DFT results

Q: What does optB88-vdW give for MgRh3Zr2 in P4/mmm (on the lattice of MgTi2Rh3)?
A: The density of electronic states g(E) within roughly 0.2 eV on either side of the Fermi level is 0.630 states/eV per atom.

Q: What does rVV10 give for Ge4S3Se3Te2 in P3m1?
A: The calculated band gap is 0.00 eV.

Q: What does r²SCAN give for CdRuTi3Zn in I4/mmm?
A: The volume is 16.1 A^3/atom.

Q: What does optB86b-vdW give for Al5As5GaP in P3m1 (remark: doubtful: it includes the strain energy of another functional's geometry)?
A: The formation energy per atom is -0.47 eV/atom.

Task: estimate the GGA-PBEsol result for KMgVO4 in Cmcm.
Answer: calculated band gap 3.40 eV

Q: What does rev-vdW-DF2 give for t-HfO2 (+1.2% biaxial strain in the (100) plane)?
A: The volume is 11.2 A^3/atom.
In experiments on unstrained HfO2 (P21/c), the volume is 11.53 Å³/atom (diffraction).

Task: estimate the r²SCAN result for In3S2Se2 in C2/m (-1.5% biaxial strain in the (001) plane).
Answer: volume 23.5 A^3/atom

Task: estimate the LAK result for BiNOTh2 in P3m1.
Answer: density of electronic states g(E) within roughly 0.2 eV on either side of the Fermi level 0.117 states/eV per atom

Q: What does LMBJ give for As4Ca2CsRb3Sr2 in Fmm2 (at 1.5 GPa)?
A: The calculated Eg^dir is 2.465 eV.

Task: estimate the r2SCAN+D3(BJ)-ATM result for As2GaInO8 in C2 (remark: doubtful).
Answer: directional harmonic mean hole mass ⟨1/mh*⟩⁻¹ 4.582 m_e

Q: What does optB88-vdW give for ThCr2Si2-type Co2LaP2 in I4/mmm (at 6 GPa)?
A: The magnetic moment per atom is 0.21 μ_B/atom.
As measured, Co2LaP2 (I4/mmm) has a net moment of 0.184 μB/atom (at 2 K, from Arrott plots of the magnetisation, on a single crystal).

Q: What does PET-OMAD-S+D3(BJ) (machine-learned potential) give for CaClNSr in R-3m?
A: The G_VRH is 38.76 GPa, the VRH-averaged elastic modulus E is 96.39 GPa, the second-order elastic constant C11 is 117.9 GPa, the second-order elastic constant C12 is 33.69 GPa, the second-order elastic constant C13 is 37.95 GPa and the second-order elastic constant C33 is 108.5 GPa.

Task: estimate the r²SCAN result for Ga2NP in P3m1 (+2.4% biaxial strain in the (10-10) plane).
Answer: volume 16.1 A^3/atom

Task: estimate the PET-OMat-S+D3(BJ) (machine-learned potential) result for As2S3 in Pnma (remark: without LO-TO splitting).
Answer: highest Γ-point phonon frequency 387 1/cm

Q: What does HSE give for AgIn2 in R-3m?
A: The density of electronic states g(E) within roughly 0.2 eV on either side of the Fermi level is 0.337 states/eV per atom and the average electron speed at the Fermi level is 11.51 10⁵ m/s.

Q: What does HSE give for CrNi3Zn2 in P4/mmm?
A: The volume is 11.4 A^3/atom.